DFT results

| compound | space group | case | method | result | experiment |
|---|---|---|---|---|---|
| RuO2 (ruthenium(IV) oxide) | #136 | neutral O(i) defect, 24-atom cell, Ru-rich | DFT (PBEsol) | formation energy E_f 4.6 eV | - |
| TaNb2V3N6 | #187 | - | PET-OMAD-S (machine-learned potential) | heat of formation -1.3 eV atom⁻¹ | - |
| MgHg2 | #139 | (110) slab, 5.5 Å film | DFT (PBEsol) | density of electronic states g(E) within roughly 0.2 eV on either side of the Fermi level 0.397 states/eV per atom | - |
| Co (cobalt) | #225 | - | DFT (PBE) | density of electronic states g(E) within roughly 0.4 eV on either side of the Fermi level 1.054 states/eV per atom; spin polarization near EF -68.83 %; maximum spin magnetic moment on a single atom 1.657 μB | Co (cubic close-packed (fcc), nanocrystalline, Fm-3m): ordered moment 1.8 μB (film, 21.6 nm, for Co, 300 K, SQUID magnetometry) |